crystal	symmetry	case	method	remark	theoretical smallest valence-to-conduction band gap at the same k-point [eV]	experiment
Pb2SnTiO6	R3m	-	PBEsol	-	2.656	-
monoclinic ordered Cd0.25Zn0.75O	#8	[100] axis strained uniaxially by +1%	PBE	-	0.307	Cd0.25Zn0.75O (alloy, P63mc): band gap = 2.46 eV (film, near-band-edge luminescence)
trigonal Pb3HgS4	#156	-	r2SCAN	-	1.135	-
rhombohedral Mg3Al2S6	#146	-	HSE06@PBE	-	4.095	-
SiGe	P3m1	-	GW (G0W0@PBEsol)	-	1.511	-
anatase TiO2	#141	3 GPa	PBE	-	2.422	TiO2 (anatase, I41/amd) at ambient pressure: smallest direct gap = 3.98 eV (experiment quoted from earlier work)
tetragonal ordered Ba0.5Sr0.5TiO3	#123	3 GPa	TPSS	-	2.084	Ba0.5Sr0.5TiO3 (alloy, Pm-3m): smallest direct gap = 3.96 eV (film, optical transmittance)
CuAu-ordered GaP0.5As0.5	-	+1.6% (001) biaxial strain, out-of-plane dimension fixed	PBE+D3	-	0.609	GaP0.5As0.5 (alloy, F-43m): smallest direct gap = 2.04 eV (polycrystal, 1e+17 carriers per cm³, 300 K, electroreflectance)
monoclinic SnZn2SeTe2	#8	-	PBEsol	doubtful: the gap is so narrow that the bands may be crossed or inverted	0.635	-
cubic K2HfF6	#225	-	HSE06@PBE	-	9.437	-
Sb2SeTe2	-	two-dimensional (2D) nanosheet, in-plane εxx = εyy = +3%	r2SCAN	-	0.921	-
ordered SnS0.5Se0.5	-	two-dimensional (2D) nanosheet, at the lattice parameters of Ge2SSe	PBE	doubtful: it relaxed to a cell whose proportions differ from the given one's by over 8%	1.113	-
lanarkite-type Pb2MoO5	-	[100] axis strained uniaxially by +1%	HSE06@PBE	-	4.227	-
orthorhombic ordered Hf0.25Zr0.75O2	#47	3 GPa	PBE0	-	5.809	-
cinnabar HgTe	#152	1 GPa	HSE06	-	0.985	HgTe (F-43m) at ambient pressure: band gap = 0.0 eV (300 K)
In5GaSe6	-	sheet, +3% biaxial strain in its plane	HSE06	-	2.049	-